{"compound": "Mo1 Ni1", "space_group": "Pmma", "method": "HSE06", "mean density of states in a window of roughly ±0.2 eV centred on E_F [states/eV per atom]": 0.641, "Fermi-surface average of v_F [10⁵ m/s]": 4.075}
{"compound": "Ge1 Li1 Os1 Ta1", "space_group": "F-43m", "system": "cell parameters taken from LiTaOsSi", "method": "MS2", "theoretical lowest direct bandgap [eV]": 1.687}
{"compound": "P2 Y1 Zr1", "space_group": "P4/mmm", "method": "OFR2", "average volume per atom [Å^3/atom]": 20.0}
{"compound": "Ge2 Nb2 Y1 Zr1", "space_group": "P4mm", "method": "r²SCAN", "mean density of states in a window of roughly ±0.2 eV centred on E_F [states/eV per atom]": 0.675, "polarization-averaged intraband plasma energy [eV]": 3.486, "ω_p (basal plane) [eV]": 3.662, "Drude ħω_p (c-axis component) [eV]": 3.107, "directionally averaged resistivity–mean free path product [10⁻¹⁶ Ω m²]": 16.12, "resistivity–mean free path product in the basal plane [10⁻¹⁶ Ω m²]": 14.72}
{"compound": "chalcopyrite InGaP2", "experimental value": "InGaP2 (alloy, F-43m): highest zone-centre phonon 372 cm⁻¹ (infrared transmission)", "method": "PBEsol", "remark": "without LO-TO splitting", "top zone-centre optical mode [cm^-1]": 369}
{"compound": "Br2 Cl2 Ge1 Na2", "space_group": "Cmmm", "system": "uniaxially strained by +3% along [010]", "method": "rev-vdW-DF2", "strain energy E_s [meV per atom]": 2.436, "applied uniaxial stress (σ > 0 for tension) [GPa]": 0.932}
{"compound": "Cr1 Ir3", "space_group": "Pm-3m", "method": "PBEsol+SOC", "net magnetization [μ_B/atom]": 0.28}
{"compound": "Au1 Ta1 Ti2", "space_group": "Ama2", "system": "cell parameters taken from Ti2VAu", "method": "BEEF-vdW", "remark": "doubtful: the average over energy may be far from the value at the Fermi level itself, and can even change the other way", "mean density of states in a window of roughly ±0.2 eV centred on E_F [states/eV per atom]": 0.685}
{"compound": "Al1 Ni1 Sr2", "space_group": "R3m", "method": "HSE06", "remark": "without LO-TO splitting", "top zone-centre optical mode [cm^-1]": 265}
{"compound": "In4 S1 Se3", "space_group": "Cm", "method": "r²SCAN+D4", "hole eff. mass (directional harmonic avg.) [m_0]": 0.274}
{"compound": "Al1 As4 Bi2 Ga5", "space_group": "P3m1", "method": "PET-OMAD-S (machine-learned potential)", "formation energy from the elements [eV atom⁻¹]": -0.15}
{"compound": "C1 N2 Zn1", "space_group": "I-42d", "system": "at 2 GPa", "method": "HSE06", "ΔV/V_0 [%]": -3.271}
{"compound": "In1 Mg2 Pd1", "space_group": "P4/mmm", "method": "r²SCAN+rVV10", "formation energy from the elements [eV atom⁻¹]": -0.39}
{"compound": "BaCaIn2AsP", "space_group": "C2/m", "system": "on the lattice of BaCaAg2AsP", "method": "PBEsol", "wavenumber of the lowest-lying optical phonon at the Brillouin zone centre (negative if imaginary) [cm^-1]": -31.65}
{"compound": "Mg1 O6 Sb2", "space_group": "C2/m", "method": "r²SCAN", "avg. NN distance at the Sb site (5 neighbors) [Å]": 1.967}
{"compound": "Al1 Ga2 Sb5 Y2", "space_group": "R3m", "method": "r²SCAN", "hole eff. mass (directional harmonic avg.) [m_0]": 0.233}
{"compound": "Ag1 Cl6 Na2 Y1", "space_group": "R3", "method": "PBEsol", "mass per unit volume [g/cc]": 3.023, "average nearest-neighbor distance [Å]": 2.651, "unit cell dimension a [Å]": 6.884, "lattice parameter c [Å]": 18.28, "avg. NN distance at the Ag site (6 neighbors) [Å]": 2.732}
{"compound": "wurtzite ZnTe", "space_group": "P63mc", "system": "-0.75% biaxial strain in the (10-10) plane", "experimental value": "ZnTe (P63mc): band gap 2.3 eV (nanostructure, micro-photoluminescence of single nanowires at room temperature)", "method": "r²SCAN+D3(BJ)", "theoretical lowest direct bandgap [eV]": 1.959}
{"compound": "Br6 Rb3 Sc1", "space_group": "R-3", "method": "PBEsol", "remark": "doubtful", "hole eff. mass (directional harmonic avg.) [m_0]": 4.034}
{"compound": "Mg1 Zr3", "space_group": "Cmcm", "method": "optB88-vdW", "mean density of states in a window of roughly ±0.2 eV centred on E_F [states/eV per atom]": 1.199}
{"compound": "In2Ga2SSe3", "space_group": "Pm", "method": "r²SCAN+D3(BJ)", "formation energy from the elements [eV atom⁻¹]": -0.68}
{"compound": "N2 Nb1 Ta1", "space_group": "Amm2", "method": "r²SCAN", "Ta–neighbour distance averaged over the 6 closest atoms [Å]": 2.199}
{"compound": "rutile SnO2", "space_group": "P42/mnm", "experimental value": "a = 4.738, c = 3.188 Å (rutile, 299 K, X-ray diffraction), density 6.9 g/cm³ (cassiterite, specific gravity)", "method": "r²SCAN", "unit cell dimension a [Å]": 4.766, "lattice parameter c [Å]": 3.208, "mass per unit volume [g/cc]": 6.869, "average nearest-neighbor distance [Å]": 2.062}
{"compound": "Ag1 N1 O3", "space_group": "R-3c", "method": "HSE06", "theoretical E_g [eV]": 3.65}